formula & symmetry & system & theory & remark & calculated E_g^dir [eV] & measured \\
\hline
NaSbSeTe & R3m & (112̄0)-oriented surface, 10.6 Å thin film & HSE06@PBE & - & 1.313 & - \\
Ga4AlAs5 & I-4 & (100) surface, 18.2 Å film & PBEsol & - & 0.896 & Al0.2Ga0.8As (alloy, F-43m): band gap 1.7 eV (film, host layers of quantum well solar cell) \\
Al₂NP & P3m1 & (112̄0)-oriented surface, 3.5 Å thin film & PBEsol & - & 2.679 & - \\
zinc-blende BP & F4̄3m & (110)-oriented surface, 4.8 Å thin film & HSE06 & doubtful: the step to a band edge, which was taken from another method's bands, may not hold here & 0.938 & BP (F-43m): smallest direct gap 4.25 eV (film, photo- and electroreflectance) \\
MoSSe & P6₃mc & two-dimensional structure, 2 layers thick & HSE06@PBE & - & 1.683 & - \\
wurtzite MgS & P63mc & (10-10) surface, 7.0 Å film & PBEsol & - & 3.305 & - \\
wurtzite InP & P63mc & (10-10) surface, 10.8 Å film & HSE06@PBE & - & 1.687 & InP (P63mc): band gap 1.42 eV (nanostructure, 300 K, photoluminescence) \\
yttrium nitride (YN) & - & (001) slab, thickness ~15 Å, La replacing the outermost Y atoms & LDA (VWN) & doubtful: the gap is so narrow that the bands may be crossed or inverted & 0.115 & - \\
In₃PAs₂ & Imm2 & (010)-oriented surface, 12.7 Å thin film & HSE06 & - & 1.591 & bulk In3PAs2 (alloy, F-43m): band gap 0.7 eV (0 K, transmission edge and photoluminescence) \\
WSeTe & P3̄m1 & - & HSE06@PBE & - & 1.939 & - \\
CuBS2 & I-42d & (110) surface, 7.1 Å film & LDA & - & 1.554 & bulk CuBS2 (I-42d): band gap 3.61 eV (powder, UV-Vis diffuse reflectance) \\
ordered Si₀.₅Ge₀.₅ & P3m1 & - & HSE06@PBE & - & 1.416 & - \\
ordered Ga₀.₄Al₀.₆P & Cm & - & HSE06@PBE & - & 2.790 & - \\
ZrO2 & P42/nmc & (100) surface, 7.2 Å film & PBEsol & - & 3.454 & ZrO2 (tetragonal, P42/nmc): smallest direct gap 5.87 eV (film, nanostructure, 5 nm layers in Al2O3 nanolaminate, Al2O3 absorption subtracted, optical transmission and reflection) \\
1T-HfSe₂ & P3̄m1 & two-dimensional structure, 4 layers thick & PBE+D3(BJ) & - & 1.382 & bulk HfSe2 (1T, P-3m1): smallest direct gap 2.02 eV (reflectivity) \\
ilmenite-type MgSiO₃ & - & (0001)-oriented surface, 9.1 Å thin film & HSE06@PBE & - & 5.513 & bulk MgSiO3 (enstatite, Pbca): band gap 8.8 eV (300 K, normal-incidence specular reflectance) \\